Calculated properties

compound & space group & case & experiment & method & remark & result \\
\hline
GaAl$_2$N$_3$ & Cm & neutral H at an interstitial site, 24-atom cell & GaAl2N3 (alloy, P63mc): band gap 4.87 eV (film, optical transmittance and reflectance) & PBE & - & calculated widest gap near the Fermi level 2.421 eV; calculated gap between filled and empty levels 0.000 eV \\
InScN$_2$ & P3m1 & under -1% of biaxial strain in the (0001) plane & - & PBE & - & calculated widest gap near the Fermi level 1.500 eV; calculated gap between filled and empty levels 1.500 eV \\
HfNiSi & I$\bar{4}$m2 & under -0.75% of biaxial strain in the (001) plane (on the ordered crystal's own axes) & - & PBE0 & - & calculated widest gap near the Fermi level 1.509 eV; calculated gap between filled and empty levels 1.509 eV \\
spinel germanium(IV) nitride & - & - & - & PBE+D3(BJ) & - & calculated widest gap near the Fermi level 2.166 eV; calculated gap between filled and empty levels 2.166 eV \\
Sc$_3$AlN$_4$ & C2/m & neutral missing N atom (next to 1 Al and 5 Sc), 32-atom cell & - & PBEsol & - & calculated widest gap near the Fermi level 0.528 eV; calculated gap between filled and empty levels 0.000 eV \\
tetragonal strontium titanium oxide & I4/mcm & - & band gap 3.22 eV (perovskite, single crystal, 8 K, photoluminescence) & PBE & - & calculated widest gap near the Fermi level 1.973 eV; calculated gap between filled and empty levels 1.973 eV \\
GeSi4 & Cm & - & Si0.8Ge0.2 (alloy, amorphous): optical gap 1.62 eV (film, hydrogenated (a-Si1-xGex:H), glow discharge) & GFN1-xTB (tight binding) & - & calculated widest gap near the Fermi level 0.426 eV; calculated gap between filled and empty levels 0.426 eV \\
Mg$_2$CdZnS$_4$ & R3m & neutral Mg-on-Zn antisite defect, 32-atom cell & - & r2SCAN & - & calculated widest gap near the Fermi level 2.594 eV; calculated gap between filled and empty levels 2.594 eV \\
In3GaSe3S & - & Pb substituting for In (next to 1 In, 1 S and 2 Se) in a sheet, 16.7% Pb & - & vdW-DF-cx & - & calculated widest gap near the Fermi level 0.595 eV; calculated gap between filled and empty levels 0.000 eV \\
tetragonal lead titanium oxide & P4mm & neutral missing Pb atom, 30-atom cell & - & HSE06 & - & calculated widest gap near the Fermi level 1.440 eV; calculated gap between filled and empty levels 1.376 eV \\
Ti$_2$NbVO$_8$ & P1 & Zr-for-Ti substitution (site 2 of 2), 1 in 6 & - & HSE06 & - & calculated widest gap near the Fermi level 2.015 eV; calculated gap between filled and empty levels 1.154 eV; largest spin moment on one atom 1.369 μB \\
rhombohedral perovskite lanthanum aluminum oxide & - & - & band gap 5.6 eV (perovskite) & HSE06 & - & calculated widest gap near the Fermi level 5.540 eV; calculated gap between filled and empty levels 5.540 eV \\
PbSnSTe & R3m & neutral missing Sn atom, 28-atom cell & - & PBE & - & calculated widest gap near the Fermi level 0.344 eV; calculated gap between filled and empty levels 0.000 eV \\
cubic SrZrO3 & Pm-3m & - & - & optB88-vdW & - & calculated widest gap near the Fermi level 3.360 eV; calculated gap between filled and empty levels 3.360 eV \\
WSeS (tungsten sulfoselenide) & P$\bar{6}$m2 & Te-for-S substitution, 1 in 8 & WSeS (P3m1): optical gap 1.9 eV (film, 1 layer, 0 K, photoluminescence) & HSE06@PBE & - & calculated widest gap near the Fermi level 1.243 eV; calculated gap between filled and empty levels 1.243 eV \\
monoclinic LaScTa2O8 & Cm & neutral O vacancy (V_O) (site 4 of 8), calculated in a cell of 24 atoms & - & SCAN & - & calculated widest gap near the Fermi level 2.537 eV; calculated gap between filled and empty levels 1.242 eV \\
Sb4SeTe5 & P-1 & - & - & PBE0@PBE & doubtful & calculated widest gap near the Fermi level 0.364 eV; calculated gap between filled and empty levels 0.364 eV \\
Li$_2$TaSbO$_6$ & R3 & Mo-for-Ta substitution, 1 in 4 & - & LDA & - & calculated widest gap near the Fermi level 2.379 eV; calculated gap between filled and empty levels 0.000 eV \\
YScAlN$_3$ & P1 & neutral Sc-on-Y antisite defect (site 2 of 2), 24-atom cell & - & r2SCAN & - & calculated widest gap near the Fermi level 0.828 eV; calculated gap between filled and empty levels 0.828 eV \\
Ta$_2$O$_5$ (tantalum(V) oxide) & Pmmn & - & Ta2O5 (phase not stated): band gap 3.9 eV & HSE06@PBE & - & calculated widest gap near the Fermi level 3.995 eV; calculated gap between filled and empty levels 3.995 eV \\
CsCl-type cesium bromide & Pm$\bar{3}$m & Te-for-Br substitution, 1 in 16 & undoped CsBr (CsCl type, Pm-3m): band gap 7.3 eV (mostly low-temperature values) & r2SCAN & - & calculated widest gap near the Fermi level 3.964 eV; calculated gap between filled and empty levels 0.000 eV \\
α-silicon nitride & P31c & S-for-N substitution (site 4 of 4), 1 in 16 & undoped Si3N4 (P31c): optical gap 5.6 eV (powder, diffuse reflectance edge) & PBEsol & doubtful: the moment doesn't fit the electron count, so bands are partly filled on this k-mesh & calculated widest gap near the Fermi level 3.929 eV; calculated gap between filled and empty levels 0.000 eV \\
Pb$_7$S$_6$Se & C2/m & neutral missing S atom (site 2 of 3), 28-atom cell & - & PBE & - & calculated widest gap near the Fermi level 0.353 eV; calculated gap between filled and empty levels 0.353 eV \\
Ba$_2$TiSnO$_6$ & Fm$\bar{3}$m & neutral missing O atom, 30-atom cell & - & PBE & - & calculated widest gap near the Fermi level 1.876 eV; calculated gap between filled and empty levels 1.876 eV \\